DFT results

Formula & Symmetry & Case & observed & Theory & Remark & Result \\
\hline
FeTe & - & two-dimensional (2D) nanosheet & - & PET-OMat-S (machine-learned potential) & - & softest optical mode frequency at q = 0 (negative if unstable) 82.74 cm⁻¹ \\
InGaAl2P4 & P3m1 & ordering with P3m1 symmetry, 10% of pairs unlike & - & MACE-MPA-0 (machine-learned potential) & - & V/N 22.2 A^3/atom \\
Nb & - & - & longitudinal speed of sound = 5068 m/s (293 K), transverse speed of sound = 2090 m/s, or 2.09 km/s, Debye temperature = 275 K (bcc, 298 K) & CHGNet 0.3.0 (machine-learned potential) & - & polycrystalline longitudinal sound velocity 4.161 km/s; polycrystalline transverse sound velocity 1.073 km/s; θD from elastic constants 137.9 K \\
NiCuAl2 & P4/mmm & - & - & PW91 & - & density of states within about 0.2 eV of the Fermi energy 0.225 states/eV per atom; Fermi velocity averaged over the Fermi surface 9.306 10⁵ m/s \\
SrI2 & Fm-3m & - & - & PBE & - & electron effective mass 0.54 m0 \\
ZrTi2NbSi8 & Amm2 & - & - & PET-OMAD-S (machine-learned potential) & - & bulk modulus 137 GPa \\
GeSi7 & I-42m & - & - & SevenNet-0 (machine-learned potential) & - & V/N 20.8 A^3/atom \\
CdHgTe2 & R3m & +1.5% uniaxial deformation along [0001] & - & PBEsol & - & average transverse strain -0.425 % \\
PbSnCl4 & R-3m & - & - & rev-vdW-DF2 & - & mass per unit volume 4.311 g/cm^3; nearest-neighbor distance averaged over all atoms 2.900 Å; cell length a 4.332 Å; lattice parameter c 33.26 Å; ⟨d⟩ from the Cl site to its 3 NNs 2.900 Å \\
Sr2CuTeO6 & I4/m & - & volume = 12.49 Å³/atom (diffraction) & PBEsol & - & V/N 12.5 A^3/atom \\
HfNbC2 & P4/mmm & - & - & PBE & without LO-TO splitting & maximum zone-center phonon frequency (no LO-TO splitting) 612 cm⁻¹ \\
ZrS2 & - & two-dimensional (2D) nanosheet & - & PBEsol & - & E_vac − E_VBM 6.46 eV \\